First-principles data

PBEsol gives Co<sub>4</sub>SrBaO<sub>8</sub> (P-3, trigonal) (under uniaxial strain of +3% in the [0001] direction) a volume of 14.1 Å³ per atom.

r2SCAN predicts that SnCaCl<sub>6</sub> (R-3, rhombohedral) has a volume of 26.5 Å³ per atom.

HSE06 predicts that wurtzite InAs (biaxially strained by +1.6% in the (10-10) plane) has a volume of 29.0 Å³ per atom. Experiment gives unstrained InAs (F-43m) a volume of 27.79 Å³/atom (diffraction).

EAM (force field) predicts that θ-CuAl<sub>2</sub> (I4/mcm, tetragonal) (under uniaxial strain of -1.5% in the [100] direction) has a volume of 14.6 Å³ per atom. In experiments on unstrained CuAl2 (I4/mcm), the volume is 14.96 Å³/atom (diffraction).

PET-OMat-S (machine-learned potential) gives Ag<sub>3</sub>Cu<sub>3</sub>La<sub>2</sub>Sr (P-62m, hexagonal) a volume of 23.6 Å³ per atom.

mBEEF predicts that RbGeBi (P6<sub>3</sub>mc, hexagonal) has a volume of 36.8 Å³ per atom.

r2SCAN predicts that AsBi3Se2Te4 (Imm2) has a volume of 30.5 Å³ per atom.

LDA predicts that HfFeIr2Co2Ga2 (P-4m2) has a volume of 13.0 Å³ per atom.

r2SCAN predicts that GaAgGeSe<sub>4</sub> (I-4, tetragonal) has a volume of 25.5 Å³ per atom.

r2SCAN gives Nb2VAu2 (I4/mmm) a volume of 16.8 Å³ per atom.

SCAN predicts that B2 RuTi (Pm-3m, cubic) (under uniaxial strain of -1.5% in the [111] direction) has a volume of 14.1 Å³ per atom. When unstrained RuTi (Pm-3m) is measured, the volume is 14.47 Å³/atom (diffraction).

MACE-MPA-0 (machine-learned potential) predicts that Cu2ZnSiS4 (Pmn21) (+1.5% uniaxial strain along [001]) has a volume of 18.6 Å³ per atom. Experiment gives unstrained Cu2ZnSiS4 (Pmn21) a volume of 18.26 Å³/atom (296 K, diffraction).

HSEsol gives Zr<sub>2</sub>C (P-3m1, trigonal) a volume of 17.0 Å³ per atom.

PET-OMat-S (machine-learned potential) predicts that Y<sub>2</sub>Mg (I4/mmm, tetragonal) (biaxially strained by +2.25% in the (100) plane) has a volume of 29.8 Å³ per atom.

PET-OMAD-S (machine-learned potential) predicts that PbMgSe<sub>2</sub> (I-42d, tetragonal) has a volume of 31.9 Å³ per atom.

r2SCAN gives Sn<sub>5</sub>S<sub>2</sub>Se<sub>2</sub>Te (R3m, rhombohedral) (at a pressure of 2 GPa) a volume of 26.1 Å³ per atom.

optPBE-vdW gives CoTi<sub>2</sub>Sb (P2<sub>1</sub>/m, monoclinic) a volume of 17.3 Å³ per atom.

PBEsol+SOC gives Na<sub>2</sub>Ag<sub>2</sub>GeSn (P-6m2, hexagonal) a volume of 20.3 Å³ per atom.

r2SCAN predicts that CuLaSb<sub>2</sub>O<sub>7</sub>Cl (P4/mmm, tetragonal) (at a pressure of 6 GPa) has a volume of 14.2 Å³ per atom.

PBEsol gives Sn<sub>2</sub>AuCuCa (P2/c, monoclinic) a volume of 22.4 Å³ per atom.

mBEEF predicts that cubic perovskite TiLaO<sub>3</sub> (at a pressure of 16 GPa) has a volume of 11.3 Å³ per atom. In the lab, TiLaO3 (Pm-3m) at ambient pressure shows a volume of 12.05 Å³/atom (diffraction).

PBEsol gives CaAsP (Pna2<sub>1</sub>, orthorhombic) a volume of 27.6 Å³ per atom.

r2SCAN+D4 predicts that C<sub>8</sub>H<sub>7</sub>BrO<sub>2</sub> (P-1, triclinic) (at a pressure of 8 GPa) has a volume of 8.0 Å³ per atom. Experiment gives C8H7BrO2 (P-1) at ambient pressure a volume of 10.70 Å³/atom (173 K, diffraction).

r2SCAN gives Pb<sub>3</sub>Cd<sub>3</sub>LaCe (P-4m2, tetragonal) (biaxially strained by -2.4% in the (100) plane) a volume of 26.5 Å³ per atom.

rev-vdW-DF2 gives Pt<sub>4</sub>SnS<sub>10</sub> (C2/m, monoclinic) a volume of 19.6 Å³ per atom.

MACE-MPA-0+D3(BJ) (machine-learned potential) gives Zn<sub>6</sub>S<sub>2</sub>Te<sub>3</sub>Se (P1, triclinic) (at a pressure of 4 GPa) a volume of 22.8 Å³ per atom.

SevenNet-l3i5 (machine-learned potential) predicts that Pb<sub>3</sub>SnSTe<sub>3</sub> (P3m1, trigonal) has a volume of 41.3 Å³ per atom.

PET-OMAD-S+D3(BJ) (machine-learned potential) predicts that GaZnScO<sub>4</sub> (R3m, rhombohedral) (biaxially strained by -1.2% in the (0001) plane) has a volume of 10.9 Å³ per atom.

PBEsol gives CoIrCaSi<sub>2</sub> (F222, orthorhombic) (ordered F222 structure) a volume of 15.6 Å³ per atom.

BEEF-vdW gives GaCu<sub>6</sub> (R-3m, rhombohedral) a volume of 12.7 Å³ per atom.

PET-MAD-S 1.6 (machine-learned potential) gives AlAgSr (P-62m, hexagonal) a volume of 25.1 Å³ per atom.

PET-OMAD-S (machine-learned potential) predicts that RuBaN<sub>3</sub> (C2/m, monoclinic) has a volume of 19.0 Å³ per atom.